First-principles data

[LAK] orthorhombic BeSiN2 (Pna21): formation enthalpy = -1.30 eV per atom
[MS2] gamma′-Fe4N (Pm-3m): formation enthalpy = 0.00 eV per atom [expt.: formation enthalpy -0.02487 eV/atom (powder, 298 K, oxide-melt solution calorimetry)]